First-principles data

DFT-r2SCAN run on SnAl2Pd8 (space group C2/m, No. 12) finished: first-neighbor distance r(Pd–Al) = 2.49 Å, first-neighbor distance r(Pd–Sn) = 2.62 Å
DFT-r2SCAN run on ZnNi12B5 (space group Immm, No. 71) finished: shear modulus = 103 GPa, modulus of elasticity = 269 GPa, Poisson's ratio (μ) = 0.31, ρ = 8.33 g/cc, modulus of hydrostatic compression = 235 GPa, universal anisotropic index = 0.11
DFT-r2SCAN run on Eu2OCl3 (space group C2/m, No. 12) finished: first-neighbor distance r(Eu–O) = 2.32 Å, first-neighbor distance r(Eu–Cl) = 2.80 Å
DFT-r2SCAN run on KHgAlF6 (space group P-31c) finished: Bader partial charge averaged over K sites = 0.92 e, Bader partial charge averaged over Hg sites = 1.35 e, Bader partial charge averaged over Al sites = 2.63 e, Bader partial charge averaged over F sites = -0.82 e
DFT-r2SCAN run on ReNaO2F2 (space group Cmcm, No. 63) finished: Bader partial charge averaged over Na sites = 0.92 e, Bader partial charge averaged over Re sites = 2.68 e, Bader partial charge averaged over O sites = -1.03 e, Bader partial charge averaged over F sites = -0.77 e
DFT-r2SCAN run on Zr3Ti2Ni3 (space group P63/mcm) finished: Ti–Ti nearest-neighbor distance = 2.47 Å, first-neighbor distance r(Zr–Ni) = 2.61 Å
DFT-r2SCAN run on Ga12Ir6Ba (space group R-3m, No. 166) finished: Bader partial charge averaged over Ba sites = 1.30 e, Bader partial charge averaged over Ir sites = -1.23 e, Bader partial charge averaged over Ga sites = 0.50 e
r2SCAN+rVV10 shifted to the HSE06 gap run on C9H11NO5 (space group P21) finished: static index of refraction (electronic only) = 1.61, high-frequency dielectric constant = 2.60, RI at 589 nm = 1.63, long-wavelength refractive-index anisotropy = 0.083, optical anisotropy Δn (589 nm) = 0.086, Abbe number (νd) = 64
DFT-r2SCAN run on CaF2-type nickel disilicide finished: Drude plasma energy ħΩ_p = 5.46 eV, root-mean-square Fermi velocity = 7.34 ×10⁵ m/s, product of resistivity and mean free path = 13.6 ×10⁻¹⁶ Ω m²; vs measured: plasma energy 4.6 eV (Drude fit to optical constants)
r2SCAN+rVV10 run on InZnKCl4 (space group P21/m, No. 11) finished: B0 = 17 GPa
DFT-r2SCAN run on In5AuSr2 (space group Cmcm, No. 63) finished: small-sphere absorption in water over the 400–700 nm range = 14 μm²/μm³, small-sphere absorption in water over the 700–1350 nm range = 4.2 μm²/μm³
DFT-r2SCAN run on Sn4AgRh2 (space group R-3m, No. 166) finished: Drude plasma energy ħΩ_p = 5.69 eV, root-mean-square Fermi velocity = 8.35 ×10⁵ m/s, product of resistivity and mean free path = 12.8 ×10⁻¹⁶ Ω m², minimum plasma frequency = 3.39 eV, maximum Drude plasma frequency = 6.54 eV, best-axis ρλ = 9.75 ×10⁻¹⁶ Ω m²
DFT-r2SCAN run on titanium diarsenide (space group Pnma, No. 62) finished: Ti 3d orbital occupancy per atom = 3.0, Ti 3d-band center vs. EF (occupied states) = -2.48 eV, As 4s orbital occupancy per atom = 1.7, As 4s-band center vs. EF (occupied states) = -11.44 eV, As 4p orbital occupancy per atom = 3.5, As 4p-band center vs. EF (occupied states) = -3.99 eV
DFT-HSE06 run on NiAg2GeS4 (space group P1, No. 1) finished: computed energy gap = 1.68 eV
r2SCAN+rVV10 run on GdKCs2I6 (space group Fm-3m, No. 225) finished: depth of the other spin channel's band edge below the valence band maximum = 0.01 eV, energy of the other spin channel's band edge above the conduction band minimum = 0.71 eV
DFT-r2SCAN run on RuTh2B10 (space group Pbam, No. 55) finished: interband ε2 averaged over 800–2500 nm = 21
DFT-r2SCAN run on La8Co2S (space group C2/m) finished: La 5d projected DOS at the Fermi level (states/eV per La atom) = 0.77, La 4f projected DOS at the Fermi level (states/eV per La atom) = 0.086, Co 3d projected DOS at the Fermi level (states/eV per Co atom) = 0.55, S 3p projected DOS at the Fermi level (states/eV per S atom) = 0.073
r2SCAN+U run on Rh3NiTl2F12 (space group R-3m, No. 166) finished: density of electronic states at εF = 0.25 per eV per atom
DFT-r2SCAN run on AlPd2Hf2 (space group P4/mbm, No. 127) finished: reflectivity for light of wavelength 450 nm = 54 %, reflectivity for light of wavelength 550 nm = 54 %, reflectivity for light of wavelength 633 nm = 57 %, reflectivity for light of wavelength 650 nm = 57 %
DFT-r2SCAN run on Cr4N (space group I41md) finished: resistivity–mean free path product along the worst axis = 39.3 ×10⁻¹⁶ Ω m²
r2SCAN+rVV10 run on Pu2YNa3Se6 (space group C2/m, No. 12) finished: Y 4d orbital occupancy per atom = 1.7, Pu 6d orbital occupancy per atom = 2.1, Pu 5f orbital occupancy per atom = 5.3, occupied Pu 5f band centre relative to the VBM = -0.84 eV, Se 4p orbital occupancy per atom = 4.7, occupied Se 4p band centre relative to the VBM = -2.69 eV
r2SCAN+rVV10 run on BiSb3S6 (space group P21/m, No. 11) finished: Bi 6s orbital occupancy per atom = 2.0, occupied Bi 6s band centre relative to the VBM = -10.18 eV, Bi 6p orbital occupancy per atom = 2.1, Sb 5s orbital occupancy per atom = 1.9, occupied Sb 5s band centre relative to the VBM = -8.30 eV, Sb 5p orbital occupancy per atom = 2.4
DFT-r2SCAN run on SnTiHfC (space group P63mc, No. 186), Sn-119 Mossbauer data finished: Sn Mössbauer isomer shift with respect to CaSnO3 or SnO2 = 2.03 mm/s, Sn quadrupole splitting = 2.40 mm/s, Vzz(Sn) = -29.0 ×10²¹ V/m², Sn quadrupolar asymmetry parameter ηQ = 0.00
DFT-r2SCAN run on Au2BaSi2 (space group I4/mmm, No. 139) finished: unscreened Drude ħω_p = 5.56 eV, minimum unscreened plasma energy over polarizations = 5.29 eV, lowest plasmon energy = 12.82 eV, solar absorptance of an opaque sample = 43 %, luminous transmittance of a 10 nm thick film = 29 %, width of the photon-energy range with hyperbolic dispersion = 0.00 eV
r2SCAN with spin–orbit coupling run on NiFe3Ti4 (space group Pmmm, No. 47) finished: mL(Ni) with spins along the c direction = 0.024 μ_B, mL(Ni) with spins along the a direction = 0.031 μ_B
r2SCAN+rVV10 run on Np3Ag2NaS8 (space group R3m, No. 160) finished: electronic density of states N(EF) with SO coupling = 0.22 per eV per atom
r2SCAN with spin–orbit coupling run on Cs2KAg3As2 (space group R-3m) finished: Eg (r2SCAN+SOC) = 1.65 eV
DFT-r2SCAN run on Cs3IrF7 (space group P4/mbm) finished: Cs 5p orbital occupancy per atom = 5.9, occupied Cs 5p band centre relative to the VBM = -6.74 eV, Ir 5d orbital occupancy per atom = 6.4, occupied Ir 5d band centre relative to the VBM = -3.28 eV, F 2p orbital occupancy per atom = 5.6, occupied F 2p band centre relative to the VBM = -4.01 eV
DFT-r2SCAN run on Y4Ni3Rh (space group Pmm2) finished: reflectivity for light of wavelength 450 nm = 55 %, reflectivity for light of wavelength 550 nm = 57 %, reflectivity for light of wavelength 633 nm = 60 %, reflectivity for light of wavelength 650 nm = 61 %
DFT-r2SCAN run on uranium digermanide (space group Cmmm, No. 65) finished: maximum sphere-projected spin moment = 2.19 μ_B; vs measured: ordered moment 1.42 μB (for U)
DFT-r2SCAN run on Sc3PuS4 (space group R-3m) finished: magnetic moment per atom = 0.70 μ_B/atom
DFT-r2SCAN run on Sn2Al2Ca2O9 (space group Pbcn, No. 60) finished: Vzz(Ca) = -1.25 ×10²¹ V/m², Ca quadrupolar asymmetry parameter ηQ = 0.64, unsigned quadrupole coupling constant (QCC) of Ca = 1.24 MHz, position of the highest-frequency peak in the calcium NQR spectrum = 0.254 MHz, Vzz(Al) = -0.98 ×10²¹ V/m², Al quadrupolar asymmetry parameter ηQ = 0.54